DFT results

Task: estimate the PBEsol result for YPdCu₄ in R3m, No. 160 (remark: without LO-TO splitting).
Answer: highest optical phonon frequency at Γ 318 cm^-1

Q: What does LDA give for CuGeSbTe in R3m (remark: without LO-TO splitting)?
A: The highest optical phonon frequency at Γ is 236 cm^-1.

Task: estimate the r2SCAN result for SrPtZnAl₂ in I4mm, No. 107 (remark: without LO-TO splitting).
Answer: highest optical phonon frequency at Γ 295 cm^-1

Task: estimate the PBEsol result for Sn₇STe₆ in R3̄m, No. 166 (remark: without LO-TO splitting).
Answer: highest optical phonon frequency at Γ 184 cm^-1

Task: estimate the PBEsol result for YRu₂GeAs in I4mm, No. 107 (remark: without LO-TO splitting).
Answer: highest optical phonon frequency at Γ 296 cm^-1

Task: estimate the LDA result for CdPb₂SeTe₂ in I4̄m2, No. 119 (remark: without LO-TO splitting).
Answer: highest optical phonon frequency at Γ 147 cm^-1

Q: What does r2SCAN give for Na₂ScAsS₄ in P2/m, No. 10 (remark: without LO-TO splitting)?
A: The highest optical phonon frequency at Γ is 325 cm^-1.

Q: What does PBEsol give for InGa2AlSb4 in Amm2 (remark: without LO-TO splitting)?
A: The highest optical phonon frequency at Γ is 309 cm^-1.

Q: What does HSE03 give for ZrNi₂Zn₃ in P6/mmm, No. 191 (remark: without LO-TO splitting)?
A: The highest optical phonon frequency at Γ is 334 cm^-1.

Task: estimate the PBEsol result for GaPbIO₆ in P312, No. 149 (+1% biaxial strain in the (0001) plane, other dimensions held) (remark: without LO-TO splitting).
Answer: highest optical phonon frequency at Γ 656 cm^-1

Q: What does r2SCAN give for K6Cu2IBr3 in C2 (remark: without LO-TO splitting)?
A: The highest optical phonon frequency at Γ is 136 cm^-1.

Task: estimate the PET-OMat-S (machine-learned potential) result for YCo₂Si₂ in I4/mmm, No. 139 (remark: without LO-TO splitting).
Answer: highest optical phonon frequency at Γ 414 cm^-1

Task: estimate the SevenNet-0 (machine-learned potential) result for BeCdZn₂S₄ in R3m, No. 160 (remark: without LO-TO splitting).
Answer: highest optical phonon frequency at Γ 587 cm^-1

Task: estimate the PBEsol result for NiSi₂P₃ in Imm2, No. 44 (+2% uniaxial strain along [100]) (remark: without LO-TO splitting).
Answer: highest optical phonon frequency at Γ 502 cm^-1

Q: What does PBEsol give for NbPt₂ in Immm, No. 71 (remark: without LO-TO splitting)?
A: The highest optical phonon frequency at Γ is 199 cm^-1.

Q: What does PBEsol give for rock-salt gallium antimonide (remark: without LO-TO splitting)?
A: The highest optical phonon frequency at Γ is 123 cm^-1.
When GaSb (zinc blende, F-43m) is measured, the highest zone-centre phonon is 225.6 cm⁻¹ (Raman scattering).

Task: estimate the PBEsol result for La₂Cd₄Zn₂GaSn in C222, No. 21 (on the lattice of La2Au4Zn2GaSn) (remark: without LO-TO splitting).
Answer: highest optical phonon frequency at Γ 230 cm^-1

Task: estimate the r2SCAN result for AgCuZnGeTe4 in I-4 (+0.75% biaxial strain in the (001) plane) (remark: without LO-TO splitting).
Answer: highest optical phonon frequency at Γ 216 cm^-1

Q: What does r2SCAN give for Mg₂Cd₂SeS₃ in P1, No. 1 (remark: without LO-TO splitting)?
A: The highest optical phonon frequency at Γ is 356 cm^-1.

Q: What does N12 give for K₂GaH₅ in P4/mmm, No. 123 (on the lattice of K2AlH5) (remark: without LO-TO splitting)?
A: The highest optical phonon frequency at Γ is 1431 cm^-1.

Q: What does PBEsol give for CuNb₂Sb₃ in P4̄m2, No. 115 (-0.75% uniaxial strain along [001]) (remark: without LO-TO splitting)?
A: The highest optical phonon frequency at Γ is 233 cm^-1.

Q: What does MACE-MPA-0 (machine-learned potential) give for Ga₂AlSb₃ in P3m1, No. 156 (remark: without LO-TO splitting)?
A: The highest optical phonon frequency at Γ is 286 cm^-1.

Q: What does MACE-MPA-0 (machine-learned potential) give for MgAl₂TiO₆ in R3, No. 146 (-1.2% uniaxial strain along [0001]) (remark: without LO-TO splitting)?
A: The highest optical phonon frequency at Γ is 708 cm^-1.

Task: estimate the PBEsol+D3 result for LiAuH₂ in R3̄m, No. 166 (-2% uniaxial strain along [11-20]) (remark: without LO-TO splitting).
Answer: highest optical phonon frequency at Γ 2030 cm^-1